[GFN1-xTB (tight binding)] Ge2Si [I41/amd, No. 141], +3% (001) biaxial strain, out-of-plane dimension fixed: calculated electronic band gap = 0.19 eV
[HSE06@PBE] B2NP [P3m1, No. 156], +2.4% uniaxial deformation along [1-100]: calculated electronic band gap = 1.06 eV
[DFT (PBEsol)] cubic BN, +1% isotropic strain within the (001) plane: calculated electronic band gap = 4.07 eV; vs experiment: unstrained BN (zincblende, F-43m): band gap 6.2 eV (298 K)
[DFT (PBE)] CaWO4 [I41/a, No. 88]: calculated electronic band gap = 4.07 eV
[GW (G0W0 from PBE)] ScAlN2 [P4/mmm, No. 123], +3.6% strain along the [110] axis, no transverse cell relaxation: calculated electronic band gap = 1.80 eV
[RPBE] NbTiMo2 [Fm-3m, No. 225]: calculated electronic band gap = 0.00 eV
[PBEsol+D3(BJ)] GaF3 [R-3c]: calculated electronic band gap = 4.73 eV; vs experiment: band gap 9.8 eV
[DFT-LDA] MoTaCN [P4/mmm, No. 123]: calculated electronic band gap = 0.00 eV
[RPBE+D3(BJ)] Al3NP2 [P3m1], on the lattice of Ga3NP2: calculated electronic band gap = 0.21 eV
[AM05] NbMo3 [Cmmm, No. 65]: calculated electronic band gap = 0.00 eV
[DFT (PBE)] TiSi3C4 [P-4m2], -2% biaxial strain in the (001) plane: calculated electronic band gap = 0.92 eV
[HSE06@PBE] BeZnSeTe [R3m], -3% biaxial strain in the (0001) plane, other dimensions held: calculated electronic band gap = 2.52 eV
[DFT-LDA] MgZnSn [F-43m, No. 216]: calculated electronic band gap = 0.00 eV
[DFT (PBEsol)] half-Heusler NbFeSb: calculated electronic band gap = 0.53 eV; vs experiment: band gap 0.51 eV (at an unstated temperature, from high-temperature transport measurements)
[GW (G0W0 from PBE)] antifluorite Na2Se [Fm-3m, No. 225], +0.5% isotropic strain within the (111) plane: calculated electronic band gap = 3.52 eV
[HSE06@PBE] InGaN2 [R3m, No. 160]: calculated electronic band gap = 1.18 eV; vs experiment: In0.5Ga0.5N (alloy, wurtzite, P63mc): band gap 1.75 eV (film, 295 K, optical absorption)
[GW (G0W0 from PBE)] CaGaSiH [P3m1], -1.5% biaxial strain in the (0001) plane: calculated electronic band gap = 0.72 eV
[GW (G0W0 from PBE)] AlBAs2 [P-4m2, No. 115], -1% isotropic strain within the (001) plane: calculated electronic band gap = 1.04 eV
[revPBE] rocksalt ScSe [Fm-3m, No. 225]: calculated electronic band gap = 0.00 eV
[HSE06@PBE] cubic Li2S, +3% (110) biaxial strain, out-of-plane dimension fixed: calculated electronic band gap = 4.26 eV
[GLLB-SC] fluorite CaF2, at 20 GPa: calculated electronic band gap = 14.12 eV; vs experiment: CaF2 (Fm-3m) at ambient pressure: band gap 12.0 eV
[DFT-LDA] B2 CsCl: calculated electronic band gap = 4.99 eV; vs experiment: band gap 8.3 eV
[DFT (PBEsol)] HfV2B6 [R-3m, No. 166]: calculated electronic band gap = 0.00 eV
[DFT (PBEsol)] YGaN2 [P-4m2], +1.5% biaxial strain in the (110) plane: calculated electronic band gap = 0.40 eV
[AM05] zinc-blende ZnSe [F-43m]: calculated electronic band gap = 1.30 eV; vs experiment: band gap 2.8 eV (cubic)
[HSE06@PBE] wurtzite AlN [P63mc], +4.5% biaxial strain in the (0001) plane: calculated electronic band gap = 4.57 eV; vs experiment: unstrained AlN (wurtzite, P63mc): band gap 5.9 eV (300 K)
[r2SCAN meta-GGA] layered LiCoO2 [R-3m], at 5 GPa: calculated electronic band gap = 1.92 eV
[GW (G0W0 from PBEsol)] zincblende GaAs [F-43m, No. 216], at 8 GPa: calculated electronic band gap = 1.60 eV; vs experiment: GaAs (F-43m) at ambient pressure: band gap 1.42 eV (300 K, bulk)
[PBE0@PBE] Li8TeO3 [Pm-3m, No. 221]: calculated electronic band gap = 3.52 eV
[HSE06@PBE] hexagonal InGaO3 [P63/mmc, No. 194], at 9 GPa: calculated electronic band gap = 3.52 eV; vs experiment: InGaO3 (β-Ga2O3 type, C2/m) at ambient pressure: band gap 3.3 eV (approximate)
[DFT (PBE)] LaYO3 [P3m1, No. 156]: calculated electronic band gap = 4.04 eV
[GW (G0W0 from LDA)] KCaF3 [Pm-3m, No. 221]: calculated electronic band gap = 10.20 eV; vs experiment: KCaF3 (Pnma): band gap 10.86 eV